Calculated properties

HSE06@PBE predicts that monoclinic WSSe (Cm, #8) (+1.6% isotropic strain within the (100) plane) has a calculated smallest direct gap of 1.684 eV. As measured, WSSe (alloy, P63/mmc) has an optical gap of 1.77 eV (1 layer, micro-photoluminescence peak).
revPBE+D3(BJ) predicts that rhombohedral GaAl6As5Sb2 (R3m, #160) has a calculated smallest direct gap of 0.453 eV.
DFT-LDA gives stishovite (SiO2) a calculated smallest direct gap of 5.074 eV. When SiO2 (P42/mnm) is measured, the optical gap is 8.75 eV (single crystal, 290 K, optical absorption threshold).
B3LYP gives CdIn2Se4 (I-42m) (at 4.5 GPa) a calculated smallest direct gap of 1.840 eV. When CdIn2Se4 (α, P-42m) at ambient pressure is measured, the smallest direct gap is 1.65 eV (thermoreflectance).
r2SCAN meta-GGA predicts that ilmenite NaSbO3 (R-3) (-0.5% biaxial strain in the (0001) plane) has a calculated smallest direct gap of 3.811 eV. As measured, unstrained NaSbO3 (ilmenite, R-3) has a band gap of 3.6 eV.
HSE06@PBE gives trigonal ordered W0.5Mo0.5S1.5Se0.5 (P3m1, #156) (-1.2% isotropic strain within the (0001) plane) a calculated smallest direct gap of 2.363 eV.
HSEsol predicts that cubic ordered Ba0.5Sr0.5TiO3 (Fm-3m, #225) has a calculated smallest direct gap of 3.262 eV. When Ba0.5Sr0.5TiO3 (alloy, Pm-3m) is measured, the smallest direct gap is 3.96 eV (film, optical transmittance).
DFT (PBEsol) predicts that orthorhombic ZrSnHf2Si4O16 (Immm, #71) has a calculated smallest direct gap of 1.867 eV.
HSE06@PBE predicts that B-Ta2O5 (C2/c, #15) (under an applied pressure of 2 GPa) has a calculated smallest direct gap of 5.308 eV. As measured, Ta2O5 (Amm2) at ambient pressure has a band gap of 4.0 eV (powder, diffuse reflectance).
HSE06@PBE predicts that MgZnO2 (P-4m2) has a calculated smallest direct gap of 3.739 eV. Measurements on MgZnO2 (alloy, P63mc) find a band gap of 4.5 eV (film).
HSE06@PBE predicts that cubic Mg2OsH6 (magnesium osmium hydride) (Fm-3m, #225) (+2% isotropic strain within the (111) plane) has a calculated smallest direct gap of 4.565 eV.
PBE0@PBE gives cubic BeO (beryllium oxide) (F-43m, #216) (+1.6% isotropic strain within the (111) plane) a calculated smallest direct gap of 9.556 eV. In experiments on unstrained BeO (P63mc), the band gap is 10.6 eV.
HSE06@PBE gives monoclinic Ga6AlAs6Sb (Cm, #8) (-1.6% isotropic strain within the (001) plane) a calculated smallest direct gap of 1.068 eV.
HSE06@PBE predicts that cubic LaAlO3 (+1.6% strain applied along the [111] axis) has a calculated smallest direct gap of 5.269 eV. As measured, unstrained LaAlO3 (R-3c) has a band gap of 5.6 eV (single crystal, optical measurement).
GW (G0W0@PBE) gives α-CsPbCl3 (-1.6% isotropic strain within the (111) plane) a calculated smallest direct gap of 3.088 eV.
GW (G0W0@PBEsol) predicts that monoclinic GeSiN2O (P2_1, #4) (-0.75% isotropic strain within the (100) plane) has a calculated smallest direct gap of 5.832 eV.
PBE0@PBE predicts that orthorhombic BaSnHf2O6 (barium tin hafnium oxide) (Amm2, #38) has a calculated smallest direct gap of 5.249 eV.
DFT (PBE) predicts that cubic SrZrO3 (Pm-3m, #221) (under an applied pressure of 5 GPa) has a calculated smallest direct gap of 3.663 eV.
HSE06@PBE predicts that ZrP2S6 (Fdd2) (+2.4% biaxial strain in the (100) plane, other dimensions held) has a calculated smallest direct gap of 3.208 eV.
DFT (PBEsol) predicts that trigonal ordered GeSe0.5Te0.5 (P3m1, #156) (+0.75% strain applied along the [11-20] axis) has a calculated smallest direct gap of 0.338 eV.
DFT (PBE) gives rhombohedral InAlO3 (indium aluminum oxide) (R3c, #161) (+0.75% isotropic strain within the (0001) plane) a calculated smallest direct gap of 2.436 eV.
HSE06@PBE predicts that monoclinic ordered MoTe1.75S0.25 (Cm, #8) (-1.5% isotropic strain within the (001) plane) has a calculated smallest direct gap of 1.219 eV.
PBE0@PBE gives WO3 (Pm-3m) a calculated smallest direct gap of 3.803 eV. As measured, WO3 (P21/c) has a smallest direct gap of 3.5 eV (direct optical gap, photoelectrochemical).
HSEsol predicts that BaSc2HfO6 (R32) has a calculated smallest direct gap of 4.192 eV.